Bi2S3 (bismuth sulfide) (space group Pnma), [010] axis strained uniaxially by +2% by PET-MAD-S 1.6+D3(BJ) (machine-learned potential) → strain-induced change in total energy 2.032 meV per atom, tension-positive uniaxial stress 1.301 GPa
PtSSe (space group Cm), ordered, space group Cm by PBE+D3(BJ) → ΔHf -0.42 eV/atom
ScGeBiSe4, two-dimensional (2D) nanosheet by HSE → theoretical band-gap energy 1.51 eV
CrVSe4 (chromium vanadium selenide) (space group Imma) by MACE-MPA-0 (machine-learned potential) (remark: without LO-TO splitting) → highest-frequency Γ mode without LO–TO splitting 237 cm^-1
Fe2PtPd3Ni2 intermetallic (space group Amm2) by GGA-PBEsol → mean density of states in a window of roughly ±0.2 eV centred on EF 0.831 states/eV per atom, spin polarization around the Fermi energy -60.07 %, highest spin magnetic moment among all atomic sites 3.110 Bohr magnetons
Al6P5As (space group P3m1), +1% biaxial strain in the (0001) plane by HSE06@PBE → theoretical direct gap Eg,dir 3.035 eV
Hf2FePt3 intermetallic (space group R-3m) by r²SCAN → mean density of states in a window of roughly ±0.2 eV centred on EF 0.511 states/eV per atom, spin polarization around the Fermi energy -36.68 %, highest spin magnetic moment among all atomic sites 3.001 Bohr magnetons
bct Sn (space group I4/mmm), (110)-plane biaxial strain: +2.4% by LAK → mean density of states in a window of roughly ±0.2 eV centred on EF 0.534 states/eV per atom, average vF 15.13 10⁵ m/s, mean in-plane normal stress in the tension-positive convention 0.562 GPa
Tl3AsS3 (space group R3m), at p = 0.5 GPa by GW (G₀W₀@PBEsol) → theoretical band-gap energy 1.16 eV
SnSSe (space group P3m1) by r²SCAN+rVV10 → volume 24.8 Å^3/atom
C15 ZrV2 (space group Fd-3m) by PET-OMAD-S (machine-learned potential) → volume 15.9 Å^3/atom; vs experiment: volume 17.09 Å³/atom (diffraction)
Sc2Ge2Te5 (space group P-3m1), [1-100] axis strained uniaxially by -1.5% by rev-vdW-DF2 → lattice constant a 4.125 Å, c 17.13 Å, ρ_calc 5.692 g cm⁻³, average nearest-neighbor distance 2.903 Å, d_min(Te–first shell) 2.833 Å, maximum first-shell bond length around tellurium 3.064 Å
Cu3CoNi2P3 (copper cobalt nickel phosphide) (space group Amm2), (010)-plane biaxial strain: -1% by vdW-DF-C09 → volume 11.5 Å^3/atom
BiAsO4 (space group I-4) by PBE+D3 (remark: doubtful) → hole effective mass mh* harmonically averaged over directions 6.313 m_0
YNbO4 (space group P-4m2) by r²SCAN (remark: doubtful) → conduction-band effective mass 0.69 m_0
RuNi (space group P4/mmm), on the lattice of RuIr by GGA-PBEsol (remark: without LO-TO splitting) → highest-frequency Γ mode without LO–TO splitting 142 cm^-1
rock-salt SnS by GGA-PBE → polycrystalline longitudinal sound velocity 4.390 km/s, transverse elastic wave velocity in the polycrystal 2.505 km/s, Debye temperature ΘD from the average sound velocity 283.5 K; vs experiment: SnS (Pnma): longitudinal speed of sound 3715 m/s (ultrasonic pulse echo), transverse speed of sound 1701 m/s (ultrasonic pulse echo), Debye temperature 198 K (from elastic constants, ultrasonic pulse echo)
SiSn (space group I-4m2) by rSCAN → theoretical band-gap energy 0.00 eV
CoAg intermetallic (space group P-6m2) by PET-OMat-S (machine-learned potential) (remark: without LO-TO splitting) → highest-frequency Γ mode without LO–TO splitting 212 cm^-1
NbN (space group Fm-3m) by GGA-PBE → volume 11.0 Å^3/atom; vs experiment: volume 10.47 Å³/atom (diffraction)
Cs2GdAgCl6 (space group Fm-3m) by GGA-PBEsol → highest spin magnetic moment among all atomic sites 6.761 Bohr magnetons
Li6NbAsO8 (space group P2) by GGA-PBEsol → ρ_calc 3.946 g cm⁻³, average nearest-neighbor distance 1.926 Å, lattice constant a 4.999 Å, b 5.930 Å, c 5.074 Å, cell angle beta (conventional cell) 109.3 deg
GdEuB12 (gadolinium europium boride) (space group Fm-3m) by PBE+U → lattice constant a 8.281 Å
MgZn5STe5 (space group P3m1), lattice fixed to that of CdZn5STe5 by PET-MAD-S 1.6 (machine-learned potential) → incompressibility 45 GPa